Simulation summary

crystal  symmetry  expt.  method  remark  result
Cs2AgNbS4  Fddd  -  HSE06  -  electronic permittivity 3.82; refractive index 1.96; birefringence 0.252; reflectance below the gap 0.104; electronic polarisability 29.4 Å³ per formula unit
Na$_{2}$Ta$_{2}$(P$_{2}$O$_{7}$)$_{3}$  P6$_{3}$/m  -  HSE06  -  electronic permittivity 2.58; refractive index 1.61; birefringence 0.025; reflectance below the gap 0.054; electronic polarisability 37.2 Å³ per formula unit
Rb$_{3}$PS$_{4}$  Pnma  -  r2SCAN and r2SCAN+rVV10  -  electronic permittivity 3.38; ionic permittivity 3.63; refractive index 1.84; birefringence 0.011; reflectance below the gap 0.087; electronic polarisability 24.5 Å³ per formula unit
LiOsO$_{3}$  R$\bar{3}$c  -  HSE06  -  electronic permittivity 9.94; refractive index 3.15; birefringence 0.197; reflectance below the gap 0.269; electronic polarisability 8.82 Å³ per formula unit
Bi$_{4}$MnS$_{7}$  C2/m  -  r2SCAN+rVV10 and PBEsol+U  -  electronic permittivity 13.8; ionic permittivity 72.3; refractive index 3.71; birefringence 0.563; reflectance below the gap 0.331; electronic polarisability 56.1 Å³ per formula unit
BaAuF$_{6}$  P$\bar{1}$  -  r2SCAN and HSE06  -  electronic permittivity 3.02; ionic permittivity 5.15; refractive index 1.74; birefringence 0.284; reflectance below the gap 0.073; electronic polarisability 11.3 Å³ per formula unit
Sr$_{2}$BiV$_{3}$O$_{11}$  P$\bar{1}$  -  HSE06  -  electronic permittivity 3.88; refractive index 1.97; birefringence 0.068; reflectance below the gap 0.107; electronic polarisability 28.7 Å³ per formula unit
WTeO$_{6}$  R$\bar{3}$  -  HSE06  -  electronic permittivity 4.88; refractive index 2.21; birefringence 0.052; reflectance below the gap 0.142; electronic polarisability 13.1 Å³ per formula unit
C$_{10}$H$_{14}$CdN$_{4}$O$_{4}$  P$\bar{1}$  -  HSE06  -  electronic permittivity 2.55; refractive index 1.60; birefringence 0.184; reflectance below the gap 0.053; electronic polarisability 25.0 Å³ per formula unit
GaBF$_{4}$  I$\bar{4}$2m  -  r²SCAN  has imaginary modes  electronic permittivity 2.29; refractive index 1.51; birefringence 0.026; reflectance below the gap 0.042; electronic polarisability 6.61 Å³ per formula unit; highest polar longitudinal frequency 1108 cm-1
gallosilicate sodalite Na$_{4}$Ga$_{3}$Si$_{3}$O$_{12}$Cl  -  -  HSE06  -  electronic permittivity 2.28; refractive index 1.51; birefringence 0.000; reflectance below the gap 0.041; electronic polarisability 25.5 Å³ per formula unit
ZnInAlTe$_{3}$Se  P1  -  r2SCAN and r2SCAN+rVV10  -  electronic permittivity 7.76; ionic permittivity 2.80; refractive index 2.79; birefringence 0.128; reflectance below the gap 0.223; electronic polarisability 34.9 Å³ per formula unit
cubic double perovskite Ba$_{2}$CaMoO$_{6}$  -  -  HSE06  -  electronic permittivity 4.19; refractive index 2.05; birefringence 0.000; reflectance below the gap 0.118; electronic polarisability 18.2 Å³ per formula unit
WMoS$_{4}$  P$\bar{6}$m2  -  HSE06  -  electronic permittivity 10.8; refractive index 3.28; birefringence 1.379; reflectance below the gap 0.284; electronic polarisability 19.8 Å³ per formula unit
CaFeOS  P6$_{3}$mc  -  r2SCAN and HSE06  -  electronic permittivity 5.04; ionic permittivity 6.11; refractive index 2.24; birefringence 0.289; reflectance below the gap 0.147; electronic polarisability 9.32 Å³ per formula unit
HfSn2F8  C2/m  -  HSE06  -  electronic permittivity 2.67; refractive index 1.64; birefringence 0.048; reflectance below the gap 0.058; electronic polarisability 15.7 Å³ per formula unit
MgAu$_{2}$(SO$_{4}$)$_{4}$  Fdd2  -  r²SCAN  -  electronic permittivity 3.20; ionic permittivity 2.54; refractive index 1.79; birefringence 0.392; reflectance below the gap 0.080; electronic polarisability 31.9 Å³ per formula unit
C₂H₃AgN₄  C2/c  -  r2SCAN and r2SCAN+rVV10  -  electronic permittivity 3.18; ionic permittivity 1.13; refractive index 1.78; birefringence 0.221; reflectance below the gap 0.079; electronic polarisability 10.1 Å³ per formula unit
LiCoF$_{4}$  P2$_{1}$/c  -  r2SCAN+U and HSE06  -  electronic permittivity 2.50; ionic permittivity 5.46; refractive index 1.58; birefringence 0.028; reflectance below the gap 0.051; electronic polarisability 5.09 Å³ per formula unit
Ca$_{3}$MoN$_{3}$  Cmcm  -  r2SCAN+U and PBEsol+U  -  electronic permittivity 8.62; ionic permittivity 11.9; refractive index 2.94; birefringence 0.157; reflectance below the gap 0.242; electronic polarisability 19.6 Å³ per formula unit
BSeF  R3m  -  r2SCAN and r2SCAN+rVV10  -  electronic permittivity 4.46; ionic permittivity 1.24; refractive index 2.11; birefringence 0.720; reflectance below the gap 0.128; electronic polarisability 6.08 Å³ per formula unit
catamarcaite (Cu$_{6}$GeWS$_{8}$)  -  -  r²SCAN  -  electronic permittivity 7.17; ionic permittivity 0.86; refractive index 2.68; birefringence 0.003; reflectance below the gap 0.208; electronic polarisability 48.5 Å³ per formula unit
cooperite (PtS)  -  -  HSE06  -  electronic permittivity 10.4; refractive index 3.23; birefringence 0.540; reflectance below the gap 0.278; electronic polarisability 6.76 Å³ per formula unit
rhombohedral BaCN$_{2}$  -  -  HSE06  -  electronic permittivity 3.06; refractive index 1.75; birefringence 0.260; reflectance below the gap 0.074; electronic polarisability 7.79 Å³ per formula unit
LiNO₂·H₂O  P2₁/c  -  HSE06  -  electronic permittivity 2.15; refractive index 1.47; birefringence 0.193; reflectance below the gap 0.036; electronic polarisability 4.52 Å³ per formula unit
TlCdBr$_{3}$  Pnma  -  r2SCAN and r2SCAN+rVV10  -  electronic permittivity 4.56; ionic permittivity 9.56; refractive index 2.14; birefringence 0.003; reflectance below the gap 0.131; electronic polarisability 19.1 Å³ per formula unit
NASICON-type Na$_{4}$Zr$_{2}$Ge$_{3}$O$_{12}$  -  -  r²SCAN  -  electronic permittivity 3.12; ionic permittivity 9.78; refractive index 1.77; birefringence 0.049; reflectance below the gap 0.077; electronic polarisability 28.7 Å³ per formula unit
Sr$_{6}$BiFe(BO$_{3}$)$_{6}$  R$\bar{3}$  -  r2SCAN+U and HSE06  -  electronic permittivity 3.24; ionic permittivity 9.85; refractive index 1.80; birefringence 0.064; reflectance below the gap 0.081; electronic polarisability 40.9 Å³ per formula unit
sinoite (Si$_{2}$ON$_{2}$)  -  refractive index = 1.855 (at 589 nm, middle principal value)  r²SCAN  -  electronic permittivity 3.19; ionic permittivity 2.74; refractive index 1.79; birefringence 0.104; reflectance below the gap 0.080; electronic polarisability 5.98 Å³ per formula unit
ScAlCO  R$\bar{3}$m  -  HSE06  -  electronic permittivity 6.94; refractive index 2.63; birefringence 0.281; reflectance below the gap 0.202; electronic polarisability 7.36 Å³ per formula unit
Ag(O2)F  Cmcm  -  r2SCAN+rVV10 and HSE06  -  electronic permittivity 3.34; ionic permittivity 3.89; refractive index 1.83; birefringence 0.168; reflectance below the gap 0.086; electronic polarisability 5.43 Å³ per formula unit
MnP$_{4}$O$_{12}$  P2$_{1}$  -  r2SCAN+U and HSE06  -  electronic permittivity 2.78; ionic permittivity 2.89; refractive index 1.67; birefringence 0.136; reflectance below the gap 0.063; electronic polarisability 21.0 Å³ per formula unit